Task: estimate the DFT-PBEsol result for CaZnTe2Se8 [I-4] (at 4 GPa).
Answer: N(E) within ~0.4 eV of EF 0.466 states/eV per atom

Task: estimate the PBEsol+D3 result for AgGaSeTe [P3m1, trigonal] (fixed InGaSeTe cell).
Answer: N(E) within ~0.4 eV of EF 0.609 states/eV per atom

Task: estimate the LAK result for Ti6CN5 [C2/m] (+0.75% biaxial strain in the (100) plane).
Answer: N(E) within ~0.4 eV of EF 0.354 states/eV per atom

Task: estimate the LDA (VWN) result for LuFe₆Ge₃Si₃ [P-6m2, hexagonal] (uniaxially strained by +2.4% along [0001]).
Answer: N(E) within ~0.4 eV of EF 0.833 states/eV per atom, DOS spin polarization near EF -44.15 % and maximum local spin moment 1.238 Bohr magnetons

Q: What does MS2 give for NbSi2C3 [P3m1] (-3.6% biaxial strain in the (11-20) plane)?
A: The N(E) within ~0.4 eV of EF is 0.260 states/eV per atom.

Task: estimate the DFT (LDA) result for MoVS₂Se₂ [P3m1, trigonal].
Answer: N(E) within ~0.4 eV of EF 0.404 states/eV per atom, DOS spin polarization near EF -8.60 % and maximum local spin moment 0.496 Bohr magnetons

Q: What does DFT (LDA) give for hexagonal CuSe (biaxially strained by -1.2% in the (0001) plane)?
A: The N(E) within ~0.4 eV of EF is 0.290 states/eV per atom, the strain energy Es is 4.159 meV atom⁻¹ and the avg. in-plane stress (+ = tension) is -2.959 GPa.

Q: What does DFT-PBEsol give for MgMn₆Sn₆ [P6/mmm, hexagonal] (magnetic moments reversed on every other (0001) plane)?
A: The N(E) within ~0.4 eV of EF is 0.745 states/eV per atom, the maximum local spin moment is 2.384 Bohr magnetons and the energy relative to the FM-initialized state is 34.36 meV per Mn atom.
Measurements on MgMn6Sn6 (P6/mmm) find an ordered moment of 2.29 μB (single crystal, for Mn, 5 K, single-crystal neutron diffraction).